Simulation summary

Q: What does TPSS give for ordered ZrSi$_{0.75}$Ge$_{0.25}$ (P2/m) (constrained to the Ti$_{4}$Si$_{3}$Ge lattice)?
A: The density of electronic states g(E) within roughly 0.2 eV on either side of the Fermi level is 0.349 states/eV per atom.

Task: estimate the PET-MAD-S 1.6 (machine-learned potential) result for ordered Hf$_{0.5}$Zr$_{0.5}$N (P$\bar{6}$m2).
Answer: lowest zone-center optical phonon frequency (negative if imaginary) 154.3 cm^-1

Task: estimate the PBE result for HfSiC$_{2}$ (P6$_{3}$mc).
Answer: atomic volume 13 Å³ per atom

Task: estimate the PET-MAD-S 1.6 (machine-learned potential) result for Mo2ZrN3 (P63/mmc).
Answer: enthalpy of formation -0.8 eV per atom

Q: What does PBE give for LaO (Fm$\bar{3}$m)?
A: The density of electronic states g(E) within roughly 0.2 eV on either side of the Fermi level is 0.519 states/eV per atom and the mean magnitude of the group velocity on the Fermi surface is 6.823 10⁵ m/s.

Task: estimate the PBE+U result for NiCoRb$_{3}$O$_{4}$ (Cmcm).
Answer: net magnetic moment μ 0.2 μB per atom

Task: estimate the PBE result for In$_{3}$Ag$_{5}$Cu$_{2}$ (Pm) (at 6 GPa).
Answer: atomic volume 18 Å³ per atom

Task: estimate the MACE-MPA-0 (machine-learned potential) result for NiIrSi$_{2}$ (Pmn2$_{1}$).
Answer: atomic volume 13 Å³ per atom

Q: What does SevenNet-l3i5 (machine-learned potential) give for a sheet of P (+0.8% biaxial strain in its plane) (remark: without LO-TO splitting)?
A: The highest phonon wavenumber at q = 0 (without LO–TO splitting) is 427 cm^-1.

Q: What does PBEsol give for BiTaNa$_{2}$O$_{6}$ (P4/mmm) (-1% uniaxial strain parallel to [100]) (remark: doubtful)?
A: The density of electronic states g(E) within roughly 0.2 eV on either side of the Fermi level is 0.195 states/eV per atom.

Task: estimate the PBEsol result for CoMo$_{3}$ (Pm$\bar{3}$n).
Answer: ρ 10.24 g/cm³, mean NN distance 2.484 angstrom, unit-cell edge length a 4.826 angstrom and average distance from the Co site to its 12 nearest neighbors 2.698 angstrom

Task: estimate the r2SCAN result for WMoO6 (Cmm2).
Answer: maximum first-shell bond length around molybdenum 1.787 angstrom

Q: What does PBEsol give for Fe2CoNi (Fm-3m) (at 12 GPa)?
A: The atomic volume is 11 Å³ per atom.

Q: What does PET-OMat-S (machine-learned potential) give for NiPtGe$_{2}$ (Pmn2$_{1}$)?
A: The atomic volume is 15 Å³ per atom.

Q: What does r2SCAN+rVV10 give for WTe2 (Pmn21) (+2% uniaxial strain along [010])?
A: The density of electronic states g(E) within roughly 0.4 eV on either side of the Fermi level is 0.252 states/eV per atom.

Task: estimate the r2SCAN result for Hf2Si4C5 (R-3m) (remark: doubtful: it includes the strain energy of another functional's geometry).
Answer: enthalpy of formation -0.3 eV per atom

Q: What does PBE give for Zr2Cr2Ni2Si5 (Ibam)?
A: The largest local spin magnetic moment μ$_{spin}$ is 0.000 μB.

Task: estimate the AM05 result for ordered Zn$_{1.5}$Cd$_{0.5}$SnO$_{4}$ (Pm) (-3.6% uniaxial strain parallel to [001]).
Answer: calculated lowest direct band-gap energy E$_{dir}$ 0.823 eV

Q: What does PBEsol give for ordered Si$_{0.5}$Sn$_{0.5}$ (Pm$\bar{3}$m)?
A: The density of electronic states g(E) within roughly 0.2 eV on either side of the Fermi level is 0.551 states/eV per atom and the mean magnitude of the group velocity on the Fermi surface is 13.21 10⁵ m/s.

Task: estimate the HSE06@PBE result for alpha-AlNaO$_{2}$.
Answer: calculated electronic band gap 6.5 eV

Q: What does PBEsol give for GeO$_{2}$ (I4$_{1}$/amd)?
A: The lowest zone-center optical phonon frequency (negative if imaginary) is 191.8 cm^-1 and the mean electronic dielectric constant ε$_{∞}$ is 4.037.
As measured, GeO2 (P42/mnm) has an electronic permittivity of 4.4 (along c).

Task: estimate the PET-OMat-S (machine-learned potential) result for AlCuRu (Imma).
Answer: G$_{H}$ 57.68 GPa, Hill Young's modulus E$_{H}$ 155.3 GPa, ν$_{H}$ 0.346, longitudinal wave velocity of the polycrystalline aggregate 5.734 km s⁻¹, isotropic aggregate V$_{S}$ 2.780 km s⁻¹ and Debye temperature from elastic constants 384.0 K

Task: estimate the PBE result for wurtzite ZnS (P63mc).
Answer: G$_{H}$ 32.67 GPa, Hill Young's modulus E$_{H}$ 84.82 GPa, elastic modulus C$_{11}$ 116.1 GPa, elastic modulus C$_{12}$ 52.07 GPa and elastic modulus C$_{13}$ 39.32 GPa
Experimentally, it has a shear modulus of 33.3 GPa (single crystal), a Young's modulus of 87.3 GPa (single crystal), a C11 of 131.2 GPa, a C12 of 59 GPa (single crystal, ultrasonic) and a C13 of 50.9 GPa.

Q: What does PBE give for cubic SrTiO3 (Pm-3m)?
A: The total-energy difference E − E_P63/mmc is -37.51 meV atom⁻¹.

Task: estimate the PET-OMat-S (machine-learned potential) result for RuGe (F$\bar{4}$3m).
Answer: enthalpy of formation 0.5 eV per atom

Q: What does r2SCAN give for MnCdTe$_{2}$ (Pm)?
A: The enthalpy of formation is -0.6 eV per atom.

Task: estimate the AM05 result for Ti2PdZn (P4/mmm) (-1% biaxial strain in the (001) plane).
Answer: atomic volume 15 Å³ per atom

Q: What does PBEsol give for Mn$_{2}$OS (P2$_{1}$/m) (-2.4% biaxial strain in (100), no Poisson relaxation) (remark: doubtful)?
A: The strain energy per atom is 12.07 meV atom⁻¹.

Task: estimate the PET-MAD-S 1.6+D3(BJ) (machine-learned potential) result for ordered ZnSe$_{0.5}$Te$_{0.5}$ (P$\bar{4}$m2) (-1% uniaxial strain parallel to [110]) (remark: without LO-TO splitting).
Answer: highest phonon wavenumber at q = 0 (without LO–TO splitting) 203 cm^-1

Task: estimate the optB88-vdW result for NbCl$_{2}$Br$_{2}$ (Cm) (at 1.5 GPa).
Answer: calculated lowest direct band-gap energy E$_{dir}$ 0.867 eV

Task: estimate the PBEsol result for GeSiCSn (Pm) (-0.5% biaxial strain in the (010) plane).
Answer: unit-cell edge length a 6.667 angstrom, b lattice parameter 3.288 angstrom, unit cell dimension c 6.728 angstrom, ρ 5.341 g/cm³, mean NN distance 2.094 angstrom and shortest Si–neighbor distance in the first coordination shell 1.839 angstrom

Task: estimate the LDA result for Ta$_{2}$Br (C2/m) (constrained to the Ta$_{2}$Cl lattice).
Answer: density of electronic states g(E) within roughly 0.2 eV on either side of the Fermi level 0.669 states/eV per atom and mean magnitude of the group velocity on the Fermi surface 4.198 10⁵ m/s